Within r²SCAN, PZT 50/50 [Pmm2, no. 25] is found to have an a of 4.030 Å, a b-axis lattice constant of 7.975 Å, a unit-cell edge length c of 4.299 Å, a crystal density of 7.806 g/cm³, an average nearest-neighbor distance of 2.039 Å and a minimum first-shell coordination distance d_min of O of 1.763 Å.
Within GGA-PBEsol, Gd2AuSn4 [P-4m2, no. 115] (-2.4% uniaxial strain along [100]) is found to have a unit-cell edge length c of 9.024 Å, a crystal density of 9.231 g/cm³, an average nearest-neighbor distance of 2.942 Å, a minimum first-shell coordination distance d_min of Gd of 2.972 Å, a longest Gd bond length in the first coordination shell of 3.748 Å and an average strain perpendicular to the loading direction of 0.919 %.
Within GGA-PBE, MoReS6 [P4/m, no. 83] (at 2 GPa) is found to have a mean atomic volume of 20 A^3/atom.
Ni3Sn2Bi2 [Cm, no. 8] was studied in PET-OMat-S (machine-learned potential), where its E_form equals -0.1 eV atom⁻¹.
Within GGA-PBE, Nb2CSi [Pmmn] (at 6 GPa) is found to have an a of 3.087 Å, a b-axis lattice constant of 4.730 Å, a unit-cell edge length c of 7.568 Å, a crystal density of 6.791 g/cm³, an average nearest-neighbor distance of 2.233 Å and a minimum first-shell coordination distance d_min of Nb of 2.108 Å.
chalcopyrite MgSiP2 [I-42d] (+1.5% biaxial strain in the (001) plane) was studied in GGA-PBE (remark: doubtful), where its average high-frequency dielectric constant equals 8.667 and its static refractive index n(0) averaged over directions equals 2.944. In the lab, unstrained MgSiP2 (I-42d) shows an electronic permittivity of 7.423 (single crystal, in the basal plane, ellipsometry).
Mn2ZnS3 [C2/m, no. 12] (Immm order) was studied in HSE03 (remark: not the ground state), where its net spin moment equals 1.7 Bohr magnetons per atom.
A sheet of GeSnS2Se2 (+2.4% biaxial strain in its plane) was studied in HSE, where its computed minimum direct band gap equals 1.265 eV.
Ba2FeB2O6 [P2_1/c, no. 14] was studied in PBE+U, where its computed lowest unoccupied minus highest occupied band energy on the Brillouin-zone sampling grid (can exceed the band gap, 0 if smaller than 0.1 eV) equals 3.48 eV.
Na2TaNbO6 [R-3, no. 148] was studied in GGA-PBEsol, where its crystal density equals 5.822 g/cm³, its average nearest-neighbor distance equals 2.064 Å, its a equals 5.498 Å, its unit-cell edge length c equals 13.59 Å and its avg. NN distance at the Na site (3 neighbors) equals 2.406 Å.
WMoS4 [R3m] (-2.4% biaxial strain in the (0001) plane) was studied in PBE+D3(BJ), where its effective mass of electrons equals 0.51 m₀.
CuAu-I ordered InGaAs2 [P-4m2, no. 115] (+1.5% biaxial strain in the (001) plane) was studied in vdW-DF-C09, where its mean atomic volume equals 26 A^3/atom.